{"compound": "ordered In0.4Ga0.6P", "space_group": "R3m, #160", "method": "DFT (PBEsol)", "E_f [eV per atom]": -0.29}
{"compound": "GeSi3", "space_group": "R3m", "method": "DFT (r2SCAN)", "cell volume per atom [Å^3/atom]": 20.7}
{"compound": "zincblende gallium phosphide", "system": "biaxial ε∥ = -3%, (001) plane", "method": "PBEsol+D3(BJ)", "cell volume per atom [Å^3/atom]": 19.5, "lab value": "unstrained GaP (F-43m): volume 20.24 Å³/atom (diffraction)"}
{"compound": "Heusler Co2MnGa", "method": "DFT (r2SCAN)", "cell volume per atom [Å^3/atom]": 11.4}
{"compound": "ordered Mg0.2Cd0.8Se0.6Te0.4", "space_group": "R3m, #160", "method": "DFT (PBEsol)", "cell volume per atom [Å^3/atom]": 30.2}
{"compound": "Y2Se2Te", "space_group": "I-4m2, #119", "method": "DFT (PBEsol)", "E_f [eV per atom]": -1.48}
{"compound": "Sb2S3", "system": "sheet, -2% biaxial strain in its plane", "method": "r²SCAN+D4", "electron affinity (EA) [eV]": 4.68}
{"compound": "half-Heusler HfPtGe", "method": "DFT-LDA", "harmonic average of the effective mass of holes over crystal directions [m_e]": 0.352, "Voigt–Reuss–Hill shear modulus [GPa]": 69.75, "E_Hill [GPa]": 185.8, "C11 [GPa]": 249.9, "C12 [GPa]": 151.7}